Calculated properties

| formula | space group | case | functional | calculated lowest direct band-gap energy E_dir [eV] | expt. |
|---|---|---|---|---|---|
| t-ZrO2 | - | applied [110]–[001] shear of +1.12% | PBEsol | 4.124 | ZrO2 (tetragonal, P42/nmc): smallest direct gap = 5.87 eV (film, nanostructure, 5 nm layers in Al2O3 nanolaminate, Al2O3 absorption subtracted, optical transmission and reflection) |
| AlB3N4 | Imm2, No. 44 | - | PBE+D3(BJ) | 2.946 | - |
| ordered Mg0.5Zn0.5O | P3m1, No. 156 | (0001) in-plane biaxial strain of +1% | PBEsol | 1.632 | Mg0.5Zn0.5O (alloy, P63mc): band gap = 4.5 eV (film) |
| Al6GaBN8 | P-42m, No. 111 | - | PBE0@PBE | 5.170 | - |